Calculated properties

Li₂BiSbF₁₂ in P-1 by GGA-PBE (remark: doubtful) → length of lattice vector a 5.362 Å, unit-cell edge length c 9.306 Å
BiSbSeTe2, sheet by GGA-PBE (remark: doubtful) → IP 5.20 eV
Hf₆Mn₁₆Ge₇ in Fm-3m by GGA-PBE → length of lattice vector a 11.81 Å
ZrTaCN in P3m1, -0.5% biaxial strain in the (0001) plane by GGA-PBE → strain component in the direction normal to (0001) 0.257 %
fcc Au by GGA-PBE → electronic density of states near the Fermi level (within about 0.2 eV) 0.294 states/eV per atom, ⟨vF⟩ 13.13 10⁵ m/s, polycrystalline shear modulus in the Voigt-Reuss-Hill approximation 20.52 GPa, Hill Young's modulus EH 58.82 GPa, elastic stiffness constant C11 161.6 GPa, elastic stiffness constant C12 138.3 GPa [experimental value: shear modulus = 27 GPa (polycrystal, pure, annealed), Young's modulus = 78.5 GPa (fcc), C11 = 186 GPa (fcc, single crystal, 298 K), C12 = 157 GPa (fcc)]
Li4NiPdAs4 in C2/m, +0.5% biaxial strain in the (001) plane by PET-OMAD-S (machine-learned potential) → strain-induced change in total energy 0.335 meV atom⁻¹, mean biaxial stress (tension positive) 0.624 GPa
BaSrHf₂O₆ in Fm-3m, +1.6% biaxial strain in the (110) plane by PBE0@PBE → calculated band-gap energy 5.97 eV
Sc₃InAlN₅ in Imm2, +1.5% biaxial strain in the (001) plane by GGA-PBE → d_max from In to its first coordination shell 2.322 Å, strain component in the direction normal to (001) -0.705 %
Li2CoNiO4 in P-3m1 by GGA-PBE → calculated band-gap energy 0.00 eV
Al₃NP₂ in I-4m2 by GGA-PBE → density 2.589 g/cm³, average distance from each atom to its closest neighbor 2.178 Å, length of lattice vector a 3.653 Å, unit-cell edge length c 15.08 Å, P-site bond length averaged over the 4 nearest neighbours 2.328 Å
BaSrRu₂O₆ in Amm2 by MACE-MPA-0 (machine-learned potential) → polycrystalline shear modulus in the Voigt-Reuss-Hill approximation 63.92 GPa, Hill Young's modulus EH 167.1 GPa, ν (Hill average) 0.307, polycrystalline P-wave velocity 5.903 km/s, transverse wave speed cT in a polycrystalline solid 3.116 km/s, θD^el 438.9 K
La₃NbO₇ in Cmcm, -2.4% uniaxial strain along [100] by r²SCAN → average volume per atom 14.9 Å^3/atom [experimental value: unstrained La3NbO7 (Cmcm): volume = 15.01 Å³/atom (diffraction)]